Simulation summary

DFT-PBE gives calcite-type ZnCO$_{3}$ (-1.5% biaxial strain in the (10-10) plane) an average volume per atom of 9.6 Å^3/atom. Measurements on unstrained ZnCO3 (R-3c) find a volume of 9.39 Å³/atom (diffraction).

PET-OMat-S (machine-learned potential) gives WMo in Cmmm (-1% biaxial strain in the (100) plane) an average volume per atom of 15.8 Å^3/atom.

PBE+U predicts that K$_{2}$MgMnF$_{6}$ in #123 has an average volume per atom of 14.4 Å^3/atom.

DFT (LDA) gives TaTe2 in P63/mmc an average volume per atom of 25.2 Å^3/atom. In experiments on TaTe2 (C2/m), the volume is 26.32 Å³/atom (diffraction).

CHGNet 0.3.0 (machine-learned potential) gives MgFBr in #194 (+1.2% uniaxial strain along [1-100]) an average volume per atom of 23.2 Å^3/atom.

DFT-PBEsol predicts that Na$_{2}$H$_{8}$AsPO$_{10}$ in #6 (at 9 GPa) has an average volume per atom of 8.4 Å^3/atom.

DFT (r2SCAN) gives H$_{2}$TaNbSe$_{6}$ in #225 (at 4 GPa) an average volume per atom of 23.7 Å^3/atom.

DFT-PBE gives ZrSi$_{2}$O$_{6}$ in #21 (-1% uniaxial strain along [100]) an average volume per atom of 17.4 Å^3/atom.

DFT-PBE gives rock-salt SnSe in Fm-3m an average volume per atom of 27.7 Å^3/atom. Experiment gives it a volume of 27.27 Å³/atom (diffraction).

SevenNet-l3i5 (machine-learned potential) gives MgZnSc4O8 in F-43m (+1.2% uniaxial strain along [001]) an average volume per atom of 12.3 Å^3/atom.

DFT-PBEsol predicts that La$_{8}$N$_{4}$S$_{3}$Se$_{3}$ in #6 has an average volume per atom of 24.4 Å^3/atom.

DFT-PBEsol predicts that MgIn2HfO6 in P-3m1 has an average volume per atom of 12.6 Å^3/atom.

DFT (r2SCAN) gives TiWCN in #160 (at 12 GPa) an average volume per atom of 9.7 Å^3/atom.

r2SCAN+SOC predicts that CsCl-type SiRu in Pm-3m has an average volume per atom of 12.4 Å^3/atom.

PBE+D3(BJ) predicts that AlSn in #12 has an average volume per atom of 22.2 Å^3/atom.

DFT-PBE gives FeIr$_{3}$ in #221 (remark: not the ground state) an average volume per atom of 14.0 Å^3/atom.